Computed values

Calculations on B5N2P2Sb (space group R3m) with DFT (PBEsol) yield a lowest optical phonon at the zone centre (negative if imaginary) of 76.22 cm⁻¹. With r2SCAN meta-GGA, we obtain for Mg3HgO4 (space group #44) a lowest optical phonon at the zone centre (negative if imaginary) of 51.38 cm⁻¹. With HSE06 hybrid DFT, we obtain for CsMgAgS2 (space group #67) (-1.5% (010) biaxial strain) a theoretical smallest direct gap of 3.340 eV, an energy relative to the unstrained cell of 1.929 meV/atom and a mean in-plane stress, positive in tension of -0.748 GPa. With r2SCAN meta-GGA, we obtain for Al6PSb5 (space group #156) a hole mass (harmonic mean over directions) of 0.266 m_e. With r²SCAN-L, we obtain for FrCdCl3 (space group #194) (remark: doubtful) a hole mass (harmonic mean over directions) of 1.504 m_e. Calculations on AgAcPH (space group #129) (shear strain of +1.2% between the [100] and [001] directions) with SevenNet-0 (machine-learned potential) yield a lowest optical phonon at the zone centre (negative if imaginary) of 56.31 cm⁻¹. With PBEsol+SOC, we obtain for L21 NbCo2Al (shear strain of +3% between the [001] and [110] directions) a density of states within about 0.2 eV of the Fermi level of 0.367 states/eV per atom, a largest spin moment on one atom of 1.003 μB and a largest orbital moment on one atom, in size of 0.036 μB. Experiment gives unstrained NbCo2Al (Fm-3m) an ordered moment of 0.67 μB (for Co). Calculations on cadmium carbodiimide (space group #166) with HSE06 hybrid DFT yield a theoretical smallest direct gap of 3.696 eV. With r2SCAN meta-GGA, we obtain for CoPt4Ni (space group #123) (uniaxial ε_[100] = +2.25%, ε⊥ = 0) (remark: without LO-TO splitting) a highest zone-center phonon frequency of 238 cm⁻¹. With HSE06 hybrid DFT, we obtain for Zn8S5Te3 (space group #156) a theoretical smallest direct gap of 1.186 eV. With PET-OMat-S (machine-learned potential), we obtain for Li2Be2PSb (space group #99) a shear modulus (Hill average) of 32.31 GPa, a Young's modulus (Hill average) of 80.50 GPa, an elastic constant C11 of 127.8 GPa, an elastic constant C12 of 7.78 GPa, an elastic constant C13 of 25.66 GPa and an elastic constant C33 of 101.6 GPa. Calculations on Al2Ga2TiO8 (space group C2/m) with HSE06 hybrid DFT yield a density of 4.395 g/cm³, a mean distance to the nearest neighbour of 1.823 Å, a lattice constant a of 12.07 Å, a lattice constant b of 2.982 Å, a lattice constant c of 9.351 Å and a β of the conventional cell of 124.0 °.